First-principles data

According to r²SCAN, TiTa2Ge3Si3 (space group C2) has an electronic density of states near the Fermi level (within about 0.2 eV) of 0.240 states/eV per atom.

According to GGA-PBEsol, Pd3NiGe4 (space group Pm) has an electronic density of states near the Fermi level (within about 0.4 eV) of 0.299 states/eV per atom.

According to r²SCAN, V_Ge× in ordered WGe0.5Si1.5 (space group P21/m) (24-atom supercell) has an electronic density of states near the Fermi level (within about 0.4 eV) of 0.337 states/eV per atom.

At the vdW-DF-cx level, a (110)-oriented surface of W3Cr (space group Fm-3m) (8.7 Å thick film) shows a theoretical VBM–CBM gap of 0.00 eV.

According to r2SCAN+SOC, V_Zn× (site 5 of 5) in La2Zn7Ga (space group P-4m2) (30-atom supercell, referenced to the pure elements) has a formation enthalpy of 1.40 eV.

At the r2SCAN+SOC level, Hf substituting for Zr in ZrNbN2 (space group P63mc) (12.5% Hf) (remark: doubtful: the cells may differ in a second way, such as a distortion that only some of them made, so their differences needn't come from the stated change) shows an electronic density of states near the Fermi level (within about 0.4 eV) of 0.352 states/eV per atom.

At the r²SCAN level, Pb substituting for Ga in Zn3GaO4 (space group I-42m) (1 in 4) shows a substitutional energy of 1.41 eV.

At the HSE06 level, CoGaB2O6 (space group R-3) shows a theoretical width of the largest electronic gap close to E_F of 4.334 eV and a theoretical occupied-unoccupied gap of 4.334 eV.

At the GGA-PBEsol level, the (101) surface of Ba3Y2O6 (space group I4/mmm) (12.8 Å film) shows a surface energy σ of 0.61 J m⁻².

At the PET-OMat-S (machine-learned potential) level, Zr_Al in D03 Cu3Al (1 in every 8 substituted) shows a substitutional energy of 1.12 eV.

According to r²SCAN, Ba2Sc2CuAgSe6 (space group Pm) has a m_h* (harmonic average over directions) of 0.608 mₑ and an excess enthalpy over a mechanical mixture of P21/m BaScCuSe3 and P21/m BaScAgSe3 of 8.725 meV per atom.

At the PBEsol+SOC level, weberite-type La3NbO7 (space group Pnma) shows a theoretical width of the largest electronic gap close to E_F of 2.972 eV and a theoretical occupied-unoccupied gap of 2.972 eV. Experiment gives La3NbO7 (phase not stated) a band gap of 3.9 eV (powder).

According to r2SCAN+D3(BJ), a sheet of Sn3PtS8 (space group R-3m) (2 layers) has a theoretical direct band gap of 1.739 eV.

According to HSE03, a (110)-oriented surface of Ca3SnSe4 (space group P4/mmm) (14.7 Å thick film) has a theoretical VBM–CBM gap of 1.00 eV.

At the HISS+SOC level, a (100)-oriented surface of ScZrTaO6 (space group P42nm) (7.2 Å thick film) shows an electron affinity (EA) of 3.57 eV.

According to r²SCAN, MoTlOI4 (space group C2) (remark: not the ground state) has a highest spin moment of any atom of 0.472 μB.

According to MACE-MPA-0+D3(BJ) (machine-learned potential), Te_P in a sheet of RhPCl2 (1 in every 9 substituted) has a substitutional energy of 0.85 eV.

At the PET-OMat-S+D3(BJ) (machine-learned potential) level, CoIr3Sb4P4 (space group P1) shows an atomic volume of 17.8 Å3/atom.

According to r2SCAN+D3(BJ)-ATM, a free-standing 2D crystal of AsSBr (space group P21/m) (2-layer-thick film) has an electron affinity (EA) of 4.80 eV.

According to OFR2, V_Ir× in Sr2CaIr (space group Pnma) (32-atom supercell, referenced to the pure elements) (remark: doubtful: it includes the strain energy of another functional's geometry) has a formation enthalpy of 0.91 eV.

At the HISS level, ordered In0.5Al0.5Se (space group C2/c) shows a theoretical VBM–CBM gap of 0.97 eV.

At the GGA-PBEsol level, Zn_Al (next to 4 As) in InAl3As3Sb (space group Pm) (1 in every 12 substituted) shows a substitutional energy of 0.86 eV.

At the GAM level, Ti2PtSiGe (space group Pmc21) shows an atomic volume of 14.8 Å3/atom.

At the HSE06 level, Pd_Au in ZrAuCu (space group P-6m2) (with 11.1% palladium) shows an electronic density of states near the Fermi level (within about 0.4 eV) of 0.547 states/eV per atom.

At the r²SCAN level, Ti3Fe3AsP2 (space group P-62m) shows an electronic density of states near the Fermi level (within about 0.4 eV) of 0.651 states/eV per atom and an excess enthalpy over a mechanical mixture of P-62m TiFeP and P-62m TiFeAs of 10.10 meV per atom.

According to B1WC, Ga5N2As3 (space group C2) has a theoretical width of the largest electronic gap close to E_F of 1.049 eV and a theoretical occupied-unoccupied gap of 1.049 eV.

At the SCAN+rVV10 level, BaSn3O4 (space group P-62c) (remark: doubtful: it includes the strain energy of another functional's geometry) shows a formation enthalpy of -1.92 eV atom⁻¹.

According to BLYP, a (001)-oriented surface of V3Cu2 (space group I4/mmm) (20.6 Å thick film) has an electronic density of states near the Fermi level (within about 0.2 eV) of 0.895 states/eV per atom.

According to CAM-B3LYP, Al substituting for In in wurtzite InAs (space group P63mc) (25% Al) has a theoretical width of the largest electronic gap close to E_F of 3.130 eV and a theoretical occupied-unoccupied gap of 3.130 eV. As measured, InAs (wurtzite, P63mc) has a band gap of 0.48 eV (nanostructure, 10 K, polarized photocurrent spectroscopy).

At the MACE-MPA-0 (machine-learned potential) level, a (110)-oriented surface of ordered TiIn0.5Al0.5 (space group P4/mmm) (8.1 Å thick film) shows a surface energy σ of 1.39 J m⁻².

According to r²SCAN, Ga2VPO8 (space group P-4) (remark: doubtful) has an electron band mass of 3.15 mₑ.

According to DSH, Zn2HfSnO6 (space group P21/c) has a theoretical VBM–CBM gap of 5.09 eV.